DFT results

crystal & symmetry & case & functional & remark & result & measured \\
\hline
SnWO5 & Pmc21 & +2% uniaxial strain along [001] & DFT-PBEsol & - & ε(0) 8.5 & - \\
CdSnO2 & P21/m & - & mBJ & - & average electron effective mass 0.50 mₑ & - \\
Mo$_{3}$TiN$_{4}$ & P2/m, No. 10 & - & SCAN & - & electronic density of states near the Fermi level (within about 0.2 eV) 0.441 states/eV per atom & - \\
Zn$_{2}$Be$_{3}$Mg$_{3}$S$_{8}$ & C2/m, No. 12 & - & DFT-r2SCAN & - & ΔE$_{f}$ -1.03 eV/atom & - \\
thortveitite-type cadmium pyroarsenate & C2/m, No. 12 & - & DFT-PBEsol & - & theoretical minimum direct energy gap 2.178 eV & - \\
ZnO & F-43m & -4.5% biaxial strain in the (110) plane, other dimensions held & PBE0@PBE & - & theoretical band gap E$_{g}$ 3.33 eV & unstrained ZnO (zinc blende, F-43m): band gap 3.27 eV \\
ordered Ba$_{0.5}$Sr$_{0.5}$Al$_{4}$ & Cmmm, No. 65 & under uniaxial strain of +1.6% in the [100] direction & SevenNet-0 (machine-learned potential) & - & softest optical mode frequency at q = 0 (negative if unstable) 33.88 1/cm & - \\
MoTi$_{2}$Hf$_{3}$N$_{6}$ & Pm, No. 6 & - & optB88-vdW & - & electronic density of states near the Fermi level (within about 0.4 eV) 0.384 states/eV per atom & - \\
FeCo2Pd & P4mm & +3.6% biaxial strain in the (110) plane, other dimensions held & PW91 & - & electronic density of states near the Fermi level (within about 0.2 eV) 0.928 states/eV per atom; mean magnitude of the group velocity on the Fermi surface 3.186 10⁵ m/s; degree of spin polarisation around E$_{F}$ -64.95 %; maximum spin magnetic moment on a single atom 2.926 Bohr magnetons & - \\
AgLi$_{2}$Sb & Cmcm, No. 63 & - & DFT-PBE & doubtful: the gap is so narrow that the bands may be inverted & direction-averaged hole mass m$_{h}$ (harmonic mean) 0.139 mₑ & - \\
ordered Cd$_{0.25}$Zn$_{0.75}$S$_{0.25}$Se$_{0.75}$ & R3m, No. 160 & +2% axial strain along [1$\bar{1}$00] at fixed cross-section & Stillinger-Weber (force field) & - & strain energy 3.516 meV per atom; uniaxial stress (tension positive) 2.321 GPa & - \\
MoSSe & P$\bar{3}$m1, No. 164 & - & PBE+D3(BJ) & - & ΔE$_{f}$ -0.83 eV/atom & - \\
MoCrO$_{6}$ & Pmm2, No. 25 & - & SevenNet-l3i5 (machine-learned potential) & doubtful: it relaxed to a cell whose proportions differ from the given one's by over 8% & atomic volume 15.8 Å³/atom & - \\
TiO2 & P6222 & -3% biaxial strain in the (11-20) plane & SevenNet-0 (machine-learned potential) & - & atomic volume 19.7 Å³/atom & unstrained TiO2 (P42/mnm): volume 10.39 Å³/atom (diffraction) \\
PdSi$_{2}$ & I4/mcm, No. 140 & - & DFT-PBEsol & - & electronic density of states near the Fermi level (within about 0.2 eV) 0.360 states/eV per atom; Voigt–Reuss–Hill shear modulus 36.83 GPa; aggregate Young's modulus Y (VRH) 102.2 GPa; elastic stiffness constant C$_{11}$ 272.8 GPa; elastic stiffness constant C$_{12}$ 92.19 GPa; elastic stiffness constant C$_{13}$ 102.7 GPa & - \\
HgZn3S4 & P3m1 & -1.5% biaxial strain in the (0001) plane & DFT-PBE & - & atomic volume 21.3 Å³/atom & - \\
Sn$_{4}$Cd$_{2}$HfCa & P4/mmm, No. 123 & - & PET-OMAD-S (machine-learned potential) & - & ΔE$_{f}$ -0.30 eV/atom & - \\
ilmenite-type lithium niobate & - & - & DFT (LDA) & - & theoretical minimum direct energy gap 3.930 eV & LiNbO3 (R3c): smallest direct gap 4.12 eV (optical absorption) \\
MnCr2O4 & I41md & - & DFT-PBEsol & - & magnetic moment per atom 0.00 Bohr magnetons per atom & MnCr2O4 (spinel, Fd-3m): saturation moment per atom 0.166 μB (0 K) \\
ordered InTe$_{0.5}$S$_{0.5}$ & Ama2, No. 40 & - & PET-OMat-S (machine-learned potential) & - & atomic volume 30.5 Å³/atom & - \\
ordered Ga$_{0.5}$Al$_{0.5}$As & P3m1, No. 156 & - & HSE06@PBE & - & theoretical band gap E$_{g}$ 1.75 eV & - \\
CdZnO2 & R3m & +3% uniaxial strain along [0001], other dimensions held & DFT-PBE & - & mean NN distance 2.072 Å; d$_{min}$(Zn–first shell) 1.993 Å; longest Zn bond length in the first coordination shell 2.087 Å & - \\
YSc$_{3}$BN$_{5}$ & R3m, No. 160 & - & DFT-PBE & - & ΔE$_{f}$ -1.05 eV/atom & - \\
wurtzite Si$_{0.5}$Ge$_{0.5}$ & - & (0001) in-plane biaxial strain of +3.6% & DFT-PBEsol & without LO-TO splitting & ω$_{max}$(Γ) 383 1/cm & Si0.5Ge0.5 (diamond-type random alloy, Fd-3m): highest zone-centre phonon 490 cm⁻¹ (film, 300 K, Raman scattering) \\
TiFeAs & P-62m & - & DFT-PBEsol & - & magnetic moment per atom 0.41 Bohr magnetons per atom & - \\
simple cubic bismuth & - & - & r2SCAN+D4 & - & atomic volume 34.0 Å³/atom & Bi (R-3m): volume 35.39 Å³/atom (diffraction) \\
rocksalt chromium nitride & Fm$\bar{3}$m, No. 225 & - & DFT-r2SCAN & not the ground state & magnetic moment per atom 1.47 Bohr magnetons per atom & - \\
In3PSb2 & I-4m2 & +1.5% biaxial strain in the (001) plane, other dimensions held & DFT-PBE & - & mean NN distance 2.777 Å; d$_{min}$(In–first shell) 2.689 Å; longest In bond length in the first coordination shell 2.865 Å & - \\
ScAlN2 & R-3m & +2% uniaxial strain along [11-20] & rSCAN & - & atomic volume 9.9 Å³/atom & - \\
rutile tin dioxide & - & -3% axial strain along [001] at fixed cross-section & PBE0@PBE & - & theoretical band gap E$_{g}$ 3.88 eV & unstrained SnO2 (rutile, P42/mnm): band gap 3.54 eV (298 K, direct) \\
NaCu3OS & R3m & - & PBE+U+D3 & - & softest optical mode frequency at q = 0 (negative if unstable) 74.40 1/cm & - \\
ordered InP$_{0.4}$As$_{0.6}$ & C2, No. 5 & - & PET-OMat-S+D3(BJ) (machine-learned potential) & - & softest optical mode frequency at q = 0 (negative if unstable) 61.38 1/cm & - \\